Calculated properties

Calculations on CuMgCoO3 [P21/c] with r2SCAN+U (remark: the magnetic order is undecided) yield a largest site-resolved magnetic moment of 2.50 μ_B, a magnetization of 0.40 T and an energy of the lowest non-ferromagnetic order relative to the ferromagnetic state of -88 meV per magnetic atom.
With DFT-r2SCAN, we obtain for Ba5CAs2 [P-3] (remark: the magnetic order is undecided) a largest site-resolved magnetic moment of 0.14 μ_B, a magnetization of 0.02 T and an unsigned degree of spin polarisation at E_F of 89 %.
With r2SCAN+U+rVV10, we obtain for CoHfSnO6 [P6322, #182] a largest site-resolved magnetic moment of 0.92 μ_B, a magnetization of 0.00 T and an energy of the lowest non-ferromagnetic order relative to the ferromagnetic state of -2 meV per magnetic atom.
With r2SCAN+U, we obtain for Y4Cu2MnFeO10 [Pm, #6] a largest site-resolved magnetic moment of 3.86 μ_B, a magnetization of 0.00 T and an energy of the lowest non-ferromagnetic order relative to the ferromagnetic state of -90 meV per magnetic atom.
Calculations on EuTiCr3As5 [P4/nmm, #129] with DFT-r2SCAN (remark: the magnetic order is undecided) yield a largest site-resolved magnetic moment of 6.81 μ_B, a magnetization of 0.00 T and an unsigned degree of spin polarisation at E_F of 0.00 %.
With r2SCAN+U, we obtain for Mn2O3 [C2/c, #15] a largest site-resolved magnetic moment of 3.35 μ_B, a magnetization of 0.00 T and an energy of the lowest non-ferromagnetic order relative to the ferromagnetic state of -30 meV per magnetic atom. In the lab, Mn2O3 (Pbca) shows an ordered moment of 3.1 μB (for Mn, 2 K, neutron powder diffraction).
With r2SCAN+rVV10, we obtain for Ni(SCN)2 [C2/m, #12] a largest site-resolved magnetic moment of 1.46 μ_B, a magnetization of 0.00 T and an energy of the lowest non-ferromagnetic order relative to the ferromagnetic state of -4 meV per magnetic atom. In experiments on Ni(SCN)2 (C2/m), the ordered moment is 1.75 μB (for Ni, 1.5 K, neutron powder diffraction).
Calculations on Cr3Co2SiC [Fd-3m, #227] with DFT-PBEsol yield a largest site-resolved magnetic moment of 0.67 μ_B, a magnetization of 0.38 T, an unsigned degree of spin polarisation at E_F of 12 % and an energy of the lowest non-ferromagnetic order relative to the ferromagnetic state of 9 meV per magnetic atom.
With r2SCAN+U, we obtain for Cu2Co3O4 [Pca21, #29] a largest site-resolved magnetic moment of 2.46 μ_B, a magnetization of 0.00 T and an energy of the lowest non-ferromagnetic order relative to the ferromagnetic state of -50 meV per magnetic atom.
Calculations on Mg2VO3 [C2/m, #12] with r2SCAN+U yield a largest site-resolved magnetic moment of 2.19 μ_B, a magnetization of 0.00 T and an energy of the lowest non-ferromagnetic order relative to the ferromagnetic state of -197 meV per magnetic atom.
Calculations on Zn2FeScO5 [Pmc21, #26] with r2SCAN+U yield a largest site-resolved magnetic moment of 3.80 μ_B, a magnetization of 0.00 T and an energy of the lowest non-ferromagnetic order relative to the ferromagnetic state of -168.1 meV per magnetic atom.
With r2SCAN+rVV10, we obtain for HfTi2Nb5Se12 [P321, #150] (remark: the magnetic order is undecided) a largest site-resolved magnetic moment of 0.73 μ_B, a magnetization of 0.05 T, an unsigned degree of spin polarisation at E_F of 45 % and an energy of the lowest non-ferromagnetic order relative to the ferromagnetic state of 0.0 meV per magnetic atom.